With PBEsol ΔSCF, scaled to measurement, we obtain for gadolinium aluminum garnet (Gd3Al5O12) a lowest Ce³⁺ 4f–5d absorption energy of 2.58 eV and an emission energy E_em of the 5d → 4f transition of Ce³⁺ of 2.29 eV.
With r2SCAN meta-GGA, we obtain for the (010) face of Sn2B2O7 (C2/m, No. 12) a surface energy per unit area of 1.04 J m-2.
Calculations on ErMgAu (P-62m, No. 189) with r2SCAN meta-GGA yield a G of 24 GPa and a Young's modulus (Y) of 67 GPa.
Calculations on MgB2C2 (Pnnm, No. 58) with r2SCAN meta-GGA yield a bulk elastic modulus of 147 GPa.
With r2SCAN meta-GGA, we obtain for NiAu31Tl15GeAs4P28 (Pm, No. 6) a D_calc of 10.09 g/cm3, an energy above the convex hull of competing phases of 28 meV atom⁻¹, an E_coh of 3.32 eV per atom and a total DOS at the Fermi energy of 0.32 per eV per atom.
With r²SCAN+D4, we obtain for AgBiCuSbS4 (Pmn2_1, No. 31) a G of 19 GPa and a Young's modulus (Y) of 49 GPa.
Calculations on Cr2(TeO3)3 (P-3c1) with r2SCAN meta-GGA yield a D_calc of 4.69 g/cm3, an energy above the convex hull of competing phases of 112 meV atom⁻¹ and an E_coh of 4.25 eV per atom.
With r2SCAN meta-GGA, we obtain for LiAuAl (F-43m, No. 216) a D_calc of 7.05 g/cm3, an energy above the convex hull of competing phases of 167 meV atom⁻¹, an E_coh of 3.24 eV per atom and a total DOS at the Fermi energy of 0.42 per eV per atom.
With r²SCAN+rVV10, we obtain for NaInS2 (R-3m, No. 166) a magnetic moment of 0.00 μ_B/atom.
Calculations on the (001) surface of Tl2Mg11Cd4Te16 (Cm) with r2SCAN meta-GGA yield a surface energy per unit area of 0.25 J m-2.
With HSEsol, we obtain for Hg10Zn6BeTcO18 (P1, No. 1) a mean atomic volume of 15.6 Å³/atom.
Calculations on the (100) surface of ZnH(OH) (P21) with r²SCAN+rVV10 yield an ionization potential (IP) of 5.84 eV.
Calculations on MnGa3Nb11WO36 (P1, No. 1) with r2SCAN meta-GGA (remark: the magnetic order is undecided) yield a maximum local moment m_max of 4.14 μ_B, a saturation magnetization of 0.09 T and an energy gain of the FM state over the most stable alternative spin configuration of 0.0 meV per magnetic atom.
With r²SCAN+rVV10, we obtain for the (11-20) face of BN (R3m, No. 160) a surface energy per unit area of 3.07 J m-2.
Calculations on Sr15GeO16 (R3m, No. 160) with r2SCAN meta-GGA yield a D_calc of 4.98 g/cm3, an energy above the convex hull of competing phases of 57 meV atom⁻¹ and an E_coh of 5.23 eV per atom.
Calculations on CoGaAs (R-3m) with DFT (PBEsol) yield a bulk elastic modulus of 136 GPa.